Computed values

r²SCAN+rVV10 gives half-Heusler MgPdSb an average volume per atom of 20.6 Å³ per atom.
r²SCANh gives rhombohedral Al1 Ge1 Te1 (R-3m) an average volume per atom of 28.9 Å³ per atom.
r²SCAN predicts that La31Y (Pm-3m) has an average volume per atom of 36.9 Å³ per atom.
r²SCAN gives MgPd2 (Pnma) an average volume per atom of 15.3 Å³ per atom.
HSE gives orthorhombic Sc2 Se2 Te1 (Fddd) an average volume per atom of 26.3 Å³ per atom.
r²SCAN gives cubic Ba1 O3 V1 (Pm-3m) an average volume per atom of 12.2 Å³ per atom.
HSEsol gives Mg16Sn16As15P16N (C2) an average volume per atom of 25.1 Å³ per atom.
r²SCAN+rVV10 gives hexagonal lutetium monotelluride (P63/mmc) an average volume per atom of 27.4 Å³ per atom. Experimentally, LuTe (Fm-3m) has a volume of 26.48 Å³/atom (diffraction).
r²SCAN+rVV10 gives wurtsalt ZnZrN2 an average volume per atom of 12.2 Å³ per atom.
HSE predicts that tetragonal ordered In0.5Al0.5P (I-42d) has an average volume per atom of 22.9 Å³ per atom.
r²SCAN gives Cr47C48P (P-62m) (no spin) an average volume per atom of 8.2 Å³ per atom.
r²SCAN predicts that tetragonal Ag3 O4 Sb1 (P4122) has an average volume per atom of 13.9 Å³ per atom.
r²SCAN predicts that triclinic Sc5 Te2 (P-1) (no spin) has an average volume per atom of 24.5 Å³ per atom.
r²SCAN gives orthorhombic Al2 Ge1 La2 (Cmcm) an average volume per atom of 25.9 Å³ per atom.
GGA-PBEsol gives triclinic O24 Pb7 Zn1 Zr8 (P1) an average volume per atom of 14.3 Å³ per atom.
r²SCAN gives monoclinic Ba2 O11 P2 Te1 Zn2 (P21/c) an average volume per atom of 14.9 Å³ per atom.
r²SCAN predicts that Ti8Si (I4/mmm) has an average volume per atom of 16.5 Å³ per atom.
GGA-PBEsol predicts that orthorhombic Cd1 S2 Y4 (Cmcm) has an average volume per atom of 24.1 Å³ per atom.
r²SCAN predicts that rhombohedral Li4 Nb1 O12 Ta3 (R3) has an average volume per atom of 10.5 Å³ per atom.
r²SCAN+rVV10 gives rhombohedral Pt1 Sr2 Zn1 (R3m) an average volume per atom of 32.5 Å³ per atom.
r²SCAN+rVV10 gives Cu2MgSiS4 (I-42m) an average volume per atom of 18.4 Å³ per atom. Experiment gives Cu2MgSiS4 (Pmn21) a volume of 18.83 Å³/atom (293 K, diffraction).
r²SCAN predicts that cadmium germanium phosphide chalcopyrite has an average volume per atom of 22.5 Å³ per atom. Experimentally, it has a volume of 22.15 Å³/atom (diffraction).
r²SCAN+rVV10 gives monoclinic Li2 Se3 Sn2 (P21/c) an average volume per atom of 24.4 Å³ per atom.
r²SCAN predicts that hexagonal C3 Sn1 Ti4 (P63/mmc) has an average volume per atom of 12.5 Å³ per atom.